Computed values

Crystal	Space group	Theory	Volume [Å³ per atom]	observed
Sr₂CdGe₂O₇	C2/c, no. 15	r2SCAN	14.2	-
SrCuO₂	Cmcm, no. 63	r2SCAN	14.2	-
BaBiBS₄	C2/m, no. 12	PBE	26.0	volume 24.76 Å³/atom (293 K, diffraction)
CsIrO₄	Pbcm, no. 57	r2SCAN	15.4	-
HfOsGa₂	Cmcm, no. 63	r2SCAN	16.4	-
RbPt₂S₂	P6̄m2, no. 187	HSEsol	25.0	-
TiReB	Cmcm, no. 63	r2SCAN	11.7	-
Mg₂NiO₃	P3₁12, no. 151	r2SCAN+U	9.2	-
wurtzite CdSe	-	PBE	29.8	volume 28.05 Å³/atom (diffraction)
LiBeBO₃	Cc, no. 9	r2SCAN	7.1	LiBeBO3 (P-1): volume 8.54 Å³/atom (293 K, diffraction)
GdGa₄	Imma, no. 74	r2SCAN	18.9	-
CrO₂Cl₂	Fdd2, no. 43	PBE	31.2	-
Na₃Nb₃O₆(BO₃)₂	Pc, no. 7	r2SCAN	11.8	-
LaMgAg₂	Fm3̄m, no. 225	PBE	24.0	-
LiAuGa	P6̄2m, no. 189	r2SCAN	16.1	-
BaAl₂Te₄	P4/nbm, no. 125	r2SCANh	35.9	volume 34.77 Å³/atom (diffraction)
CdNi4Mn7F24	P312	HSE06	12.5	-
SrMn₂O₄	Ama2, no. 40	PBEsol	11.5	-
CeGdAl₂O₆	Pmc2₁, no. 26	PBE	10.8	-
MoCrP2	P63/mmc	r2SCAN	14.3	-
CaMg2Ni7B2	R-3m	r2SCAN	12.1	-
tistarite (Ti₂O₃)	-	HSE06+D3	10.0	volume 10.44 Å³/atom (diffraction)
Co₃Ge₂	C2/m, no. 12	r2SCAN	12.7	-
Cu(IO₃)₂	P2₁/m, no. 11	r2SCAN+rVV10	14.1	-